## ordered W0.25Mo0.75 (space group R-3m, #166)
DFT-PBEsol results
lattice parameter a: 8.871 Å
c-axis length: 2.720 Å
volumetric mass density: 12.68 g/cc
mean nearest-neighbor separation: 2.717 Å
shortest interatomic distance d_min: 2.717 Å

## GaScO3 (space group R-3, #148)
HSE03 results
calculated band gap E_g: 5.74 eV

## Y2MgC2(11-20) surface (space group P-6m2, #187), 7.5 Å film
DFT-PBEsol results
mean nearest-neighbor separation: 2.241 Å
separation of the film's two opposite outermost atomic planes: 5.619 Å
shortest interatomic distance d_min: 2.056 Å

## Ga2AlAs2Sb (space group P3m1), Te substituting for As (next to 3 Al and 1 Ga), 1 in 8
revPBE results
remark: doubtful: it includes the strain energy of another functional's geometry
substitution energy: 0.64 eV

## rhombohedral Sb, Te_{Sb} defect, 1 in 32
DFT-PBEsol results
lattice parameter a: 4.324 Å
c-axis length: 11.09 Å
average bond length at the dopant site (6 nearest neighbors): 3.155 Å
atomic volume change ΔΩ/Ω_0: -0.156 %

## FeZr2HfSc3Te2 (space group Pm, #6)
MACE-MPA-0 (machine-learned potential) results
atomic volume: 21.5 A^3/atom

## MoVN2 (space group P-3m1, #164), neutral antisite vanadium on the Mo sublattice, 36-atom cell, from the pure elements
PET-OMAD-S (machine-learned potential) results
defect formation energy: -1.21 eV

## AlTaO4 (space group I-4m2), (100) surface, 7.6 Å film
DFT (LDA) results
calculated band gap E_g: 3.09 eV

## In2GaAlSe6 (space group Cm), sheet, 2 layers
rSCAN results
remark: doubtful
ionization energy: 5.66 eV

## CoTa2(101) surface (space group I4/mcm, #140), 9.7 Å film
DFT (LDA) results
density of states N(E) averaged over approximately E_F ± 0.2 eV: 1.113 states/eV per atom

## layered hexagonal AlN, C_{N} defect, 1 in 24
DFT (r2SCAN) results
net spin magnetic moment per cell: 0.998 μ_B
maximum atom-resolved spin moment: 0.294 μ_B

## Zr2HfScN (space group Cmc21, #36)
DFT-PBEsol results
heat of formation: -0.82 eV atom⁻¹

## skippenite (Bi2Se2Te) (space group R-3m, #166), two-dimensional crystal, 3 layers
HSE06@PBE results
calculated band gap E_g: 1.07 eV
measured: bulk Bi2Se2Te (alloy, R-3m): band gap 0.25 eV (ARPES at 10-80 K)

## MnP-type PtGe (space group Pnma)
LDA (VWN) results
calculated band gap E_g: 0.00 eV
measured: band gap 0 eV (a metal, no gap)

## SnGeSe2 (space group R3m)
DFT-PBE results
atomic volume: 25.6 A^3/atom

## BiAsN2F2 (space group C2/c, #15), two-dimensional crystal, 2 layers
DFT (LDA) results
ionization energy: 6.35 eV